First-principles data

trigonal TiWC in P3m1, No. 156, (11-20) surface, 6.0 Å film
functional: LDA
workfunction: 3.48 eV

cubic ordered KI0.75Cl0.25 in Im-3m, No. 229
functional: PBEsol
heat of formation: -1.64 eV atom⁻¹

CdZn2Se3 in Imm2, (010) surface, 18.7 Å film
functional: PBEsol+D3(BJ)
ionization potential: 5.66 eV

tetragonal calcium carbide in I4/mmm, No. 139, (001) surface, 12.7 Å film
functional: r2SCAN
surface energy σ: 0.71 J/m²

tetragonal Nb2Ti2C3N in I4/mmm, No. 139
functional: MACE-MPA-0 (machine-learned potential)
V/N: 10.6 Å^3/atom

gamma-germanium nitride in Fd-3m, No. 227, C incorporated on the N sublattice, 1 in 16
functional: PBEsol
remark: doubtful
total magnetic moment per cell: 0.500 Bohr magnetons
largest on-site spin moment: 0.130 Bohr magnetons

R8 Si in R-3, (10-11) surface, 5.8 Å film, hydrogen-capped
functional: LDA
ionization potential: 4.79 eV

monoclinic ordered Cs0.75Rb0.25AsO2 in Pm, No. 6
functional: HSE06@PBE
computed Eg: 5.16 eV

monoclinic ordered InSe0.5S0.5 in Cm, No. 8, two-dimensional structure, 1 layer
functional: PBE0@PBE
remark: doubtful
ionization potential: 6.95 eV

platinum
functional: PBE
unit-cell parameter a: 3.968 Å
measured: a = 3.91 Å (fcc, X-ray diffraction)

FeSi-type AuBe, (001) surface, 7.0 Å film
functional: r2SCAN
remark: doubtful
workfunction: 4.85 eV

InGaO3 in Cm
functional: LDA
V/N: 11.6 Å^3/atom
measured: InGaO3 (P63/mmc): volume = 11.42 Å³/atom (diffraction)

rhombohedral PtTe in R-3m, No. 166, under +1% of biaxial strain in the (0001) plane
functional: rev-vdW-DF2
DOS near EF (about ±0.4 eV): 0.483 states/eV per atom

monoclinic ordered W0.5Mo0.5SSe in Pm, No. 6, two-dimensional structure, 1 layer
functional: PBE+D3(BJ)
energy of cleavage: 0.55 J/m²

CuAl5S8 thiospinel, neutral vacant S site (next to 3 Al and 1 Cu), 28-atom cell, from the pure elements
functional: PBE+D3
remark: doubtful: it includes the strain energy of another functional's geometry
formation energy E_f: 4.11 eV

gallium arsenide, (110) surface, 8.2 Å film
functional: WC
remark: doubtful: it includes the strain energy of another functional's geometry
surface energy σ: 0.70 J/m²
measured: surface energy = 0.87 J/m² ((110) face, fracture energy, fracture experiments)

tetragonal MgGaAlSe4 in I-4, No. 82, neutral Se antisite on the Mg site, 35-atom cell, from the pure elements
functional: r2SCAN
remark: doubtful: it includes the strain energy of another functional's geometry
formation energy E_f: 4.46 eV

orthorhombic ordered Si0.125Ge0.875 in Cmm2, No. 35, under -1% of biaxial strain in the (110) plane
functional: PBEsol
unit-cell parameter a: 7.913 Å
b-axis lattice constant: 8.033 Å
lattice parameter c: 5.595 Å

tetragonal SrSnN2 in P4/nmm, No. 129, (100) surface, 6.0 Å film
functional: SevenNet-0+D3(BJ) (machine-learned potential)
surface energy σ: 1.08 J/m²

monoclinic ordered Mg0.5Zn0.5Se0.25Te0.75 in Pm, No. 6, Sb incorporated on the Te sublattice (site 3 of 3), under +2% of biaxial strain in the (001) plane ({0001} on the underlying hexagonal axes), 1 in 12
functional: PBEsol
unit-cell parameter a: 7.520 Å
b-axis lattice constant: 4.413 Å
lattice parameter c: 7.618 Å
mean distance between the dopant and its 4 nearest neighbours: 2.717 Å
relative change in volume per atom: 0.359 %

orthorhombic ordered FeSe0.125S0.125Te0.75 in Amm2, No. 38
functional: PBEsol
DOS near EF (about ±0.4 eV): 0.812 states/eV per atom
spin polarisation in the vicinity of the Fermi level: -3.80 %
largest on-site spin moment: 1.833 Bohr magnetons

orthorhombic ordered Cd0.25Mg0.25Zn0.5Se0.5Te0.5 in Cmm2, No. 35
functional: PET-OMAD-S+D3(BJ) (machine-learned potential)
V/N: 26.7 Å^3/atom

MgSn3O4 in Pmm2
functional: MACE-MPA-0+D3(BJ) (machine-learned potential)
heat of formation: -1.71 eV atom⁻¹

hexagonal NbSiC2 in P63mc, No. 186, neutral vacant Si site, 32-atom cell, from the pure elements
functional: PET-OMat-S (machine-learned potential)
formation energy E_f: 4.17 eV

tetragonal ZrSnC2 in P-4m2, No. 115
functional: PBEsol
ρ_calc: 6.014 g/cc
average nearest-neighbor distance: 2.184 Å
mean Zr–neighbor distance (4 nearest neighbors): 2.179 Å
mean Sn–neighbor distance (4 nearest neighbors): 2.199 Å

rhombohedral ordered KCl0.5Br0.5 in R-3m, No. 166
functional: HSE06@PBE
computed direct band gap: 6.035 eV

HfNbN2 in P-6m2, (11-20) surface, 9.1 Å film
functional: PBE
average nearest-neighbor distance: 2.147 Å
height difference between the highest and lowest nuclei in the film: 7.644 Å
shortest nearest-neighbor distance: 2.031 Å

hexagonal ordered Ge1.5Si1.5N4 in P-6, No. 174, neutral vacant Si site, 28-atom cell, from the pure elements
functional: MACE-MPA-0 (machine-learned potential)
formation energy E_f: 11.43 eV

orthorhombic LaNi2Pt3 in Cmmm, No. 65
functional: r2SCAN
DOS near EF (about ±0.4 eV): 0.748 states/eV per atom
spin polarisation in the vicinity of the Fermi level: -34.43 %
largest on-site spin moment: 0.667 Bohr magnetons

cubic cobalt in Fm-3m, No. 225, substitutional Zn, 1 in 27
functional: PBEsol
DOS near EF (about ±0.4 eV): 1.113 states/eV per atom
spin polarisation in the vicinity of the Fermi level: -58.63 %
total magnetic moment per cell: 40.62 Bohr magnetons
largest on-site spin moment: 1.602 Bohr magnetons

rhombohedral Ta2CoNiSi2 in R3m, No. 160
functional: PBEsol
unit-cell parameter a: 3.953 Å
lattice parameter c: 19.39 Å

potassium chloride, (001) surface, 15.6 Å film
functional: HSE06
computed Eg: 6.25 eV
measured: bulk KCl (Fm-3m): band gap = 8.7 eV